* PtTeIBr in P21/m: rev-vdW-DF2 magnetization M 0.00 μ_B/atom
* tetragonal MgHg2CdTe4 in I-42m: HSE06 calculated band gap 1.05 eV
* monoclinic Cu2NiSiO5 in C2/m: r²SCAN+U Λ_50 (r2SCAN+U phonon BTE, 300 K) 72.7 nm, four-phonon contribution to the total scattering rate of heat-carrying phonons at 300 K (BTE, r2SCAN+U) 10.3 %
* double perovskite Sr2AlTaO6 in Fm-3m: HSE06 lattice thermal conductivity along the a axis at 300 K from the Boltzmann transport equation with HSE06 8.66 W/(m K), BTE-calculated LTC along the b axis at 300 K using HSE06 8.66 W/(m K), lattice thermal conductivity along the c axis at 300 K (BTE, HSE06) 8.66 W/(m K), HSE06 BTE mean free path Λ_50 at 50% thermal conductivity accumulation at 300 K 6.5 nm, mean phonon thermal conductivity κ_ph at 300 K for isotopically pure material (Boltzmann transport, HSE06) 8.68 W/(m K), four-phonon scattering rate normalized to the total rate for heat-carrying phonons at 300 K (BTE at the HSE06 level) 17.0 %
* Sr3CuFe2O8 in Pmm2: r²SCAN+U shear modulus μ 72 GPa, elastic modulus (E) 184 GPa
* Pd3Se2 in R32: r2SCAN ⟨ε_2^inter⟩ (λ = 800–2500 nm) 38.7, mean absorption cross section per unit volume of a small sphere in water at wavelengths from 700 to 1350 nm 5.1 μm² per μm³, mean absorption cross section per unit volume of a small sphere in water at wavelengths from 400 to 700 nm 26.2 μm² per μm³
* MgAl5O8 in F-43m: r2SCAN calculated band gap 0.00 eV
* rhombohedral SrSn3 in R-3m: r2SCAN volume 29.7 Å³/atom
* cubic Y3InN in Pm-3m: r2SCAN theoretical density 5.90 g/cm^3, E_hull (compound itself excluded from the hull) -97 meV per atom, cohesion energy 5.09 eV per atom, density of states at the Fermi energy 0.40 per eV per atom
* CdBeS2 in I-42d, temperature: 300, mass of: Cd, mass: 200.6: Boltzmann equation in r²SCAN, with Cd's mass set to 200.6 orientation-averaged phonon thermal conductivity at 300 K from the Boltzmann transport equation using r²SCAN and a modified mass for one element 7.41 W/(m K), maximum directional κ_L at 300 K from the r2SCAN phonon Boltzmann transport equation with one element's mass modified 8.19 W/(m K), lattice thermal conductivity along the least conductive direction at 300 K (BTE, r2SCAN, one element's atomic mass modified) 5.86 W/(m K), ratio of maximum to minimum directional lattice thermal conductivity at 300 K from the Boltzmann transport equation with r2SCAN and an altered atomic mass for one element 1.40, mean phonon thermal conductivity of the isotopically pure crystal at 300 K from the Boltzmann transport equation in r2SCAN, with the mass of one element altered 7.67 W/(m K), mean relative phonon linewidth at 300 K (BTE, r2SCAN, one element's mass changed) 1.36 %
* CsAs5S8 in Cm: r²SCAN+rVV10 volume 24.1 Å³/atom
* Hf4AlP in I422, (101) surface: r2SCAN surface energy 2.17 J/m^2
* orthorhombic Li4Sn3 in Immm: r2SCAN volume 20.0 Å³/atom
* Pd2SnAs in P21/c: r2SCAN magnetization M 0.00 μ_B/atom
* Mg3BiSb in P3m1: HSE06 (remark: without spin-orbit coupling) calculated band gap 0.43 eV
* NaAlH4 in I41/a: r2SCAN volume 11.3 Å³/atom [experiment: volume 11.92 Å³/atom (diffraction)]